First-principles data

formula & space group & system & theory & remark & theoretical lowest direct bandgap [eV] & experiment \\
\hline
β-cadmium tellurite & No. 62 & r2SCAN-optimized structure & LC-ωPBE & - & 9.05 & - \\
MnWO₄ & P2/c, monoclinic & - & r²SCAN0 & - & 4.74 & - \\
chalcopyrite silver indium diselenide & No. 122 & at the r2SCAN+rVV10 geometry & CAM-B3LYP & - & 3.29 & band gap 1.24 eV (chalcopyrite, direct) \\
orthorhombic holmium orthoferrite & - & - & HSE06 & 4f levels left out & 3.65 & optical gap 2.07 eV (taking the gap as direct, at room temperature, from a Tauc plot of absorbance, on a polycrystal) \\
rock salt strontium selenide & No. 225 & at the r2SCAN+rVV10 geometry & LC-ωPBE & - & 8.55 & smallest direct gap 4.47 eV (single crystal, optical spectra) \\
Ga$_{4}$Pb$_{4}$GeS$_{12}$ & No. 114 & - & HSE06 & - & 3.35 & band gap 2.35 eV (optical spectrum) \\
CdMoTeO$_{6}$ (cadmium telluromolybdate) & No. 113 & at the r2SCAN+rVV10 geometry & TASK & - & 3.94 & band gap 3.59 eV (tetragonal) \\
In$_{4}$Te$_{3}$ (tetraindium tritelluride) & No. 58 & - & HSE06, corrected for spin-orbit coupling & - & 0.57 & band gap 0.48 eV (In4Se3 type, orthorhombic, direct) \\